Computed values

Sc3InN4 (Cmmm), +1.2% biaxial strain in the (001) plane
functional: PBEsol
atomic volume: 11.7 Å3/atom

Ta2NbMoCo8 (P3m1), -1.6% [0001] uniaxial strain
functional: PBE
atomic volume: 12.5 Å3/atom

9R Li (R-3m), +2% [0001] uniaxial strain
functional: PET-MAD-S 1.6 (machine-learned potential)
atomic volume: 21.4 Å3/atom
expt.: unstrained Li (R-3m): volume = 21.06 Å³/atom (20 K, diffraction)

TiPt2NiSi4 (Pm), (010) in-plane biaxial strain of -1%
functional: PET-OMat-S (machine-learned potential)
atomic volume: 14.7 Å3/atom

Cr3TaCN3 (P3m1)
functional: PBEsol
atomic volume: 8.7 Å3/atom

T′-La2CuO4 (I4/mmm), at 2 GPa
functional: PBE
atomic volume: 14.4 Å3/atom
expt.: La2CuO4 (Cmce) at ambient pressure: volume = 13.63 Å³/atom (diffraction)

FeCd13 (C2/m), -1.5% [010] uniaxial strain
functional: PBEsol
atomic volume: 19.9 Å3/atom

Mo3CrN4 (P-6m2)
functional: PBEsol
atomic volume: 9.3 Å3/atom